orthorhombic ordered Si0.5Ge0.5(010) surface (space group Pmm2, no. 25), hydrogen-terminated film, 13.9 Å thick by DFT-PBE -> E_surf with the bulk solid and H2 molecules as reference states 0.232 J/m²
monoclinic ordered Ga0.25Al0.75P0.25Sb0.5As0.25 (space group Pm, no. 6) by DFT-PBEsol -> direction-averaged hole mass mh (harmonic mean) 0.223 m_0, G_VRH 34.21 GPa, modulus of elasticity (Hill average) 87.20 GPa, maximum zone-centre vibrational frequency of the computational cell 399.4 cm-1, ΔH_mix relative to GaAl3PAs3 (Pm) and GaAl3PSb3 (Pm) 3.246 meV per atom, Poisson's ratio (Voigt–Reuss–Hill average) 0.274
orthorhombic ordered Hf0.25Zr0.75O2 (space group Pmm2, no. 25), neutral vacant O site (Va_O) (site 5 of 6), vs. pure elements, 24 atoms/cell by MACE-MPA-0 (machine-learned potential) -> defect formation energy 6.03 eV
indium phosphide(110) surface, 4.2-Å-thick slab by WC (remark: doubtful: it includes the strain energy of another functional's geometry) -> E_surf 0.56 J/m²; vs expt.: surface energy 0.86 J/m² ((110) face, fracture surface energy)
ordered InSb3Se3Te2.5S0.5, ultrathin sheet by DFT-PBEsol -> average nearest-neighbor distance 2.805 angstrom, vertical distance between the top and bottom atoms 7.311 angstrom, unit cell dimension a 8.159 angstrom, b lattice parameter 14.12 angstrom, Te–neighbour distance averaged over the 3 closest atoms 3.055 angstrom, S–neighbour distance averaged over the 3 closest atoms 2.649 angstrom
monoclinic ordered Cs0.5Rb0.5TlBi2O4 (space group C2, no. 5) by MACE-MPA-0 (machine-learned potential) -> formation enthalpy -1.29 eV per atom
alpha-gallium phosphate (space group P3_121, no. 152) by DFT-r2SCAN -> electron band mass 0.50 m_0
L12 PtAu3 by DFT-PBEsol -> V/N 16.5 Å3/atom
hexagonal ordered W0.5Mo0.5Se2 (space group P-6m2, no. 187) by GFN1-xTB (tight binding) (remark: doubtful: it relaxed to a cell whose proportions differ from the given one's by over 8%) -> theoretical max. energy gap near EF 1.099 eV, theoretical energy separation between the highest filled and lowest empty states 1.099 eV; vs expt.: W0.5Mo0.5Se2 (monolayer, P63/mmc): optical gap 1.57 eV (monolayer, 300 K, photoluminescence)
InGaS3 (space group R3c), (11-20) surface, 9.5 Å film by HSE06@PBE -> conduction band minimum below the vacuum level 5.16 eV
antifluorite rubidium sulfide by DFT-PBE -> electron band mass 0.34 m_0
tetragonal PrAu2Al2(100) surface (space group P4/nmm, no. 129), 4.4-Å-thick slab by DFT-PBEsol -> magnetic moment 0.52 μB/atom